Computed values

PET-MAD-S 1.6 (machine-learned potential) predicts that TiV3Mo2Ru2N4 [#5] has an average volume per atom of 11.2 Å³ per atom.
rev-vdW-DF2 gives CdI2-type silicon(IV) sulfide a lowest zone-center optical phonon frequency (negative if imaginary) of 229.3 1/cm, a mean κ_lat (T = 300 K) of 22.44 W/mK, a κL perpendicular to c at room temperature of 32.34 W/mK, a κL along the c axis at room temperature of 2.640 W/mK and an average κL at room temperature (isotopically pure) of 22.74 W/mK.
DFT-PBEsol predicts that In2Ga2PSb3 [#156] has a lowest zone-center optical phonon frequency (negative if imaginary) of 26.66 1/cm.
DFT-r2SCAN predicts that K2ZnGeCl6 [#146] has a lattice parameter along the a axis of 7.226 Å, a mass density of 2.238 g/cm3 and a mean NN distance of 2.451 Å.
DFT-PBEsol gives Ti3Os [Immm] a shear sound speed (polycrystalline) of 3.082 km s⁻¹ and a θD from elastic constants of 411.8 K.
TM predicts that ZrIr2In [#225] has a computed band gap of 0.00 eV.
MACE-MPA-0 (machine-learned potential) gives BaSnHgO2Cl2 [Cm] a bulk modulus K of 29 GPa.
HLE17 gives Sb3GaS4Te2 [Cm] (remark: doubtful) a hole conductivity effective mass (directional harmonic mean) of 0.765 mₑ.
In the lab, CO2 (alpha-CO2 (cubic), Pa-3) shows a highest zone-centre phonon of 2344 cm⁻¹ (film, 65 K, infrared transmission spectroscopy). DFT-PBEsol predicts that carbon dioxide [#9] (remark: without LO-TO splitting) has a highest optical phonon frequency at Γ of 1206 1/cm.
DFT-r2SCAN predicts that TaNbC2 [#141] has an average volume per atom of 11.2 Å³ per atom.
SevenNet-0 (machine-learned potential) predicts that NbRuCu4 [#216] (remark: without LO-TO splitting) has a highest optical phonon frequency at Γ of 343 1/cm.
DFT-r2SCAN gives MgInAlO4 [#160] ([0001] axis strained uniaxially by +2%) a strain energy per atom of 2.762 meV per atom and a uniaxial normal stress (compression negative) of 4.182 GPa.
MACE-MPA-0 (machine-learned potential) gives Mo2GaC MAX phase [#194] (+2% equibiaxial strain in (0001), other strain components zero) a lowest zone-center optical phonon frequency (negative if imaginary) of 51.76 1/cm.
DFT-PBEsol predicts that HfNbBN [#160] has a bulk modulus K of 255 GPa.
MACE-MPA-0 (machine-learned potential) gives PtCu3Ag2 [#164] an elastic modulus C44 of 37.71 GPa, a Poisson's ratio νH in the Hill approximation of 0.344, a polycrystalline longitudinal sound velocity of 4.060 km s⁻¹, a shear sound speed (polycrystalline) of 1.981 km s⁻¹ and a θD from elastic constants of 270.1 K.
MEAM (force field) gives VNi [#11] ([010] axis strained uniaxially by +1.6%) a lowest zone-center optical phonon frequency (negative if imaginary) of 153.4 1/cm.
DFT-PBEsol gives Cd3Mg2STe4 [#160] a hole conductivity effective mass (directional harmonic mean) of 0.234 mₑ, a Hill-averaged shear modulus GH of 13.30 GPa, a Hill-averaged Young's modulus of 36.04 GPa, an elastic modulus C11 of 62.44 GPa and an elastic modulus C12 of 31.74 GPa.
AM05 gives Ti2MoNi [Cmmm] an average volume per atom of 14.2 Å³ per atom.
DFT (LDA) gives TiSiC2 [#115] (remark: doubtful: the gap is so narrow that the bands may be inverted) a hole conductivity effective mass (directional harmonic mean) of 1.179 mₑ.
DFT (LDA) gives LiZrIrGe [#216] an average volume per atom of 14.7 Å³ per atom.
Measurements on GaN (F-43m) find a highest zone-centre phonon of 552 cm⁻¹. DFT-PBEsol gives NaCl-type gallium mononitride (remark: without LO-TO splitting) a highest optical phonon frequency at Γ of 242 1/cm.
DFT (LDA) gives CaPtPb2O6 [#65] a lowest zone-center optical phonon frequency (negative if imaginary) of 67.69 1/cm.
Measurements on AgGaS2 (I-42d) find a volume of 21.30 Å³/atom (diffraction). MS0 predicts that chalcopyrite AGS [#122] has an average volume per atom of 21.6 Å³ per atom.
Experiment gives AlAs (F-43m) at ambient pressure a band gap of 2.16 eV. DFT-HSE06 predicts that wurtzite aluminium arsenide (at a pressure of 4 GPa) has a computed band gap of 2.40 eV.